DFT results

1. SnSi2Ge3 in Cm, #8, Cm ordering, 44% unlike pairs: r²SCAN (remark: doubtful: the gap is so narrow that the bands may be inverted) hole mass (harmonic mean over directions) 0.098 m_e
2. Be2YN2Cl in P-6m2, #187: PBE (remark: without LO-TO splitting) highest zone-center phonon frequency 801 cm-1
3. ordered HgS0.6Se0.2Te0.2 in R3m, #160, -3% biaxial strain parallel to (0001): PBE+D3 energy relative to the unstrained cell 11.86 meV/atom, mean in-plane stress, positive in tension -2.193 GPa
4. cubic perovskite calcium ruthenium trioxide: LDA density of states within about 0.2 eV of the Fermi level 0.764 states/eV per atom, spin polarisation near the Fermi level 14.99 %, largest spin moment on one atom 0.714 μB
5. ordered Sc0.75In0.25N in C2/m, #12, uniaxial strain ∥ [001]: +1.5%: PBE longest distance from N to its first shell of neighbours 2.353 Å, mean transverse strain -0.280 %
6. CuTe (copper monotelluride), atomically thin sheet, isotropic in-plane strain of +0.5%: PBE+D3 work function 4.38 eV
7. Ta3VO10 in Pm, at 6 GPa: PET-OMat-S (machine-learned potential) volume 13.1 Å³/atom
8. Mn2SbNbO6 in Cmcm, #63: PBE+U volume 16.0 Å³/atom
9. Co5Pt2Cu in P3m1, #156: LDA density of states within about 0.2 eV of the Fermi level 0.895 states/eV per atom, spin polarisation near the Fermi level -58.33 %, largest spin moment on one atom 1.812 μB
10. VCoB2 in I-4m2, #119, at p = 2.5 GPa: r²SCAN density of states within about 0.2 eV of the Fermi level 0.431 states/eV per atom
11. rock-salt PbSe in Fm-3m, +2% biaxial strain in the (111) plane: PBE (remark: without LO-TO splitting) highest zone-center phonon frequency 34 cm-1; vs measured: unstrained PbSe (rock-salt, Fm-3m): zone-centre TO phonon 5.5 meV
12. ordered W0.5Mo0.5SSe in P3m1, #156: PBE+D3(BJ) computed band gap 0.73 eV; vs measured: W0.5Mo0.5SSe (alloy, P63/mmc): optical gap 1.74 eV (nanostructure, UV-Vis absorbance)
13. La2CoCuSb4 in P-4m2, #115, -0.75% biaxial strain parallel to (001): PBEsol density of states within about 0.2 eV of the Fermi level 0.702 states/eV per atom, spin polarisation near the Fermi level -30.53 %, energy relative to the unstrained cell 1.031 meV/atom, mean in-plane stress, positive in tension -0.952 GPa
14. TiRu3Al6 in Amm2, #38, -1% biaxial strain parallel to (010): PBE computed band gap 0.00 eV
15. Sr2HfSnO6 in C2/m, +2% biaxial strain in the (001) plane: PBE lattice constant a 10.22 Å, lattice constant b 5.918 Å, lattice constant c 5.803 Å, density 6.679 g/cm³, mean distance to the nearest neighbour 2.184 Å, shortest distance from Hf to its first shell of neighbours 2.093 Å
16. LaPd5 in P6/mmm, #191: PET-OMat-S (machine-learned potential) formation energy -0.58 eV/atom